trigonal Sr3Ga3SbSi2O14 (P321)
functional: an estimate of Ce³⁺'s light (PBEsol ΔSCF and a learned potential's force constants)
estimated Stokes shift of Ce³⁺: 0.43 eV
estimated width of each of Ce³⁺'s two emission bands at 300 K: 271 meV